{"compound": "CASN (CaAlSiN3)", "space_group": "Cc, #9", "system": "at the r2SCAN geometry", "method": "G0W0@HSE06", "calculated bandgap energy [eV]": 5.91, "expt.": "CaAlSiN3 (orthorhombic, Cmc21): band gap = 4.91 eV"}
{"compound": "SmPd2Al3", "space_group": "P6/mmm", "method": "r2SCAN", "enthalpy of formation [eV per atom]": -0.90}
{"compound": "spinel CuV2S4", "method": "OFR2", "spin magnetic moment of Cu [μ_B]": 0.00, "spin magnetic moment of V [μ_B]": 1.24}
{"compound": "AlB2-type manganese diboride", "space_group": "P6/mmm, #191", "method": "HSEsol", "enthalpy of formation [eV per atom]": -0.26, "expt.": "formation enthalpy = -94.2 kJ/mol, or -0.325 eV/atom (298 K)"}
{"compound": "alpha-MoSi2", "space_group": "I4/mmm", "method": "optB88-vdW", "V/N [Å³/atom]": 13.8, "expt.": "volume = 13.42 Å³/atom (diffraction)"}
{"compound": "Y2Fe14B", "space_group": "P42/mnm, #136", "method": "revPBE+D3", "a-axis length [Å]": 8.626, "length of lattice vector c [Å]": 11.762, "expt.": "a = 8.751 Å (298 K)"}
{"compound": "C40 niobium disilicide", "method": "HSE06", "enthalpy of formation [eV per atom]": -0.62, "expt.": "formation enthalpy = -134.2 kJ/mol"}
{"compound": "Ni3Sn4", "space_group": "C2/m, #12", "method": "r2SCAN+D3", "enthalpy of formation [eV per atom]": -0.21, "expt.": "formation enthalpy = -168 kJ/mol, or -0.249 eV/atom (298 K)"}
{"compound": "pyrochlore yttrium dititanate", "space_group": "Fd-3m, #227", "method": "r2SCAN+D3", "top Γ-point phonon frequency ν_max with the long-range dipole-dipole (LO-TO) correction [cm⁻¹]": 793}
{"compound": "orthorhombic antimony selenide", "method": "r2SCAN", "calculated bandgap energy [eV]": 1.15, "expt.": "band gap = 1.2 eV (300 K)"}
{"compound": "grossular (Ca3Al2Si3O12)", "method": "r2SCAN+D4", "bulk modulus [GPa]": 174, "expt.": "bulk modulus = 168 GPa (grossular, powder, static compression XRD)"}
{"compound": "hexagonal Laves phase LaOs2", "method": "r2SCAN, corrected for spin-orbit coupling", "enthalpy of formation [eV per atom]": -0.08}